{"compound": "cubic SrSnO3", "space_group": "Pm-3m", "system": "(100) surface", "method": "r²SCAN+rVV10", "remark": "from the mean of two faces 0.7 eV apart", "semilocal electron affinity [eV]": 2.83, "semilocal ionisation energy [eV]": 5.12, "expt.": "SrSnO3 (Pnma): ionisation energy = 7.923 eV (film, 11 nm, in situ UPS)"}
{"compound": "Bi4Te3Se3(0001)", "space_group": "R3m, no. 160", "method": "r²SCAN+rVV10", "remark": "from the mean of two unlike faces", "semilocal electron affinity [eV]": 4.57, "semilocal ionisation energy [eV]": 4.83}
{"compound": "Tl2TeS3(010)", "space_group": "Pnma, no. 62", "method": "r²SCAN+rVV10", "semilocal electron affinity [eV]": 3.42, "semilocal ionisation energy [eV]": 4.78}
{"compound": "ZnIn2GeN4", "space_group": "I-42m", "system": "(110) surface", "method": "r²SCAN+rVV10", "remark": "from the mean of two faces 0.9 eV apart", "semilocal electron affinity [eV]": 4.92, "semilocal ionisation energy [eV]": 5.79}
{"compound": "Cu2CdSiTe2S2(100)", "space_group": "C2, no. 5", "method": "r²SCAN+rVV10", "semilocal electron affinity [eV]": 3.66, "semilocal ionisation energy [eV]": 4.66}
{"compound": "BaAlH5 (barium aluminum hydride)", "space_group": "Pmn21, no. 31", "system": "(010)-oriented surface", "method": "r²SCAN", "semilocal electron affinity [eV]": 3.19, "semilocal ionisation energy [eV]": 6.73}
{"compound": "In3AlO6 (indium aluminum oxide)", "space_group": "R-3, no. 148", "system": "(21-34)-oriented surface", "method": "r²SCAN", "semilocal electron affinity [eV]": 4.01, "semilocal ionisation energy [eV]": 6.37}
{"compound": "rhombohedral perovskite LaGaO3(11-20)", "method": "r²SCAN+rVV10", "remark": "about 1.1 eV less on a face of like energy", "semilocal electron affinity [eV]": 2.30, "semilocal ionisation energy [eV]": 6.77}
{"compound": "Sr3Ga4O9 (strontium gallium oxide)", "space_group": "P-1, no. 2", "system": "(100)-oriented surface", "method": "r²SCAN+rVV10", "semilocal electron affinity [eV]": 2.01, "semilocal ionisation energy [eV]": 5.57}
{"compound": "B3 AlP(110)", "method": "r²SCAN+rVV10", "semilocal electron affinity [eV]": 4.13, "semilocal ionisation energy [eV]": 5.94}
{"compound": "Sm3BiO6 (samarium bismuth oxide)", "space_group": "R-3, no. 148", "system": "(0001)-oriented surface", "method": "r²SCAN+rVV10", "remark": "4f levels left out", "semilocal electron affinity [eV]": 0.66, "semilocal ionisation energy [eV]": 3.74}
{"compound": "perovskite CaZrS3(010)", "method": "r²SCAN+rVV10", "remark": "from the mean of two faces 1.5 eV apart; about 0.9 eV more on a face of like energy", "semilocal electron affinity [eV]": 4.18, "semilocal ionisation energy [eV]": 5.71}
{"compound": "CsTlO2 (cesium thallium oxide)", "space_group": "P63/mmc, no. 194", "system": "(11-22)-oriented surface", "method": "r²SCAN+rVV10", "remark": "about 1.2 eV less on a face of like energy", "semilocal electron affinity [eV]": 2.54, "semilocal ionisation energy [eV]": 3.97}
{"compound": "Ba8Ti3Nb4O24 (barium titanium niobium oxide)", "space_group": "P3m1, no. 156", "system": "(11-20)-oriented surface", "method": "r²SCAN+rVV10", "remark": "a learned potential puts a cut that couldn't be used 0.31 J/m² lower", "semilocal electron affinity [eV]": 3.79, "semilocal ionisation energy [eV]": 6.28}
{"compound": "AgPF6", "space_group": "Fm-3m", "system": "(100) surface", "method": "r²SCAN+rVV10", "remark": "about 0.5 eV less on a face of like energy; the crystal distorts in a learned potential", "semilocal electron affinity [eV]": 3.74, "semilocal ionisation energy [eV]": 7.53}
{"compound": "Ag2GaAlSe4 (silver gallium aluminum selenide)", "space_group": "I-4, no. 82", "system": "(101)-oriented surface", "method": "r²SCAN+rVV10", "semilocal electron affinity [eV]": 4.36, "semilocal ionisation energy [eV]": 5.75}